Computed values

HSE06@PBE run on zinc-blende indium phosphide, (110) surface plane, t_film = 22.9 Å finished: valence band maximum below the vacuum level = 5.56 eV; vs expt.: ionisation energy = 5.69 eV ((110) face, photoelectric threshold)
DFT (PBE) run on wurtzite indium arsenide, (10-10) surface plane, t_film = 15.1 Å finished: valence band maximum below the vacuum level = 4.85 eV; vs expt.: InAs (F-43m): ionisation energy = 5.3 eV (photoemission threshold)
DFT (PBE) run on tungsten ditelluride, tellurium-site selenium in a sheet, 1 in every 24 substituted finished: valence band maximum below the vacuum level = 4.66 eV
r2SCAN meta-GGA run on cubic SnPdTh [F-43m], (110) surface plane, t_film = 14.2 Å finished: valence band maximum below the vacuum level = 3.52 eV
PBE+D3(BJ) run on trigonal AlGa2As3 [P3m1], (11-20) surface plane, t_film = 4.0 Å finished: valence band maximum below the vacuum level = 5.33 eV
r2SCAN meta-GGA run on monoclinic aluminum tantalate [P2/c], (001) surface plane, t_film = 4.9 Å finished: valence band maximum below the vacuum level = 7.05 eV
DFT (PBEsol) run on ZnMg2Cl6, sheet finished: valence band maximum below the vacuum level = 7.87 eV
DFT (PBEsol) run on Al2PAs [R3m], (11-20) surface, 3.9 Å film finished: valence band maximum below the vacuum level = 5.85 eV
DFT (PBE) run on sphalerite (zinc sulfide), (110) surface plane, t_film = 3.8 Å finished: valence band maximum below the vacuum level = 6.08 eV; vs expt.: ionisation energy = 7.5 eV ((110) face, photoemission)
PBE+D3(BJ) run on Sb3GaSe2Te4 [Cm], sheet, 2 layers (remark: doubtful) finished: valence band maximum below the vacuum level = 4.60 eV
HSE06 hybrid DFT run on tetragonal CrWO6 [P4/n], sheet, 2-layer stack (remark: doubtful) finished: valence band maximum below the vacuum level = 9.40 eV
SCAN run on Al6Se5S, sheet finished: valence band maximum below the vacuum level = 6.21 eV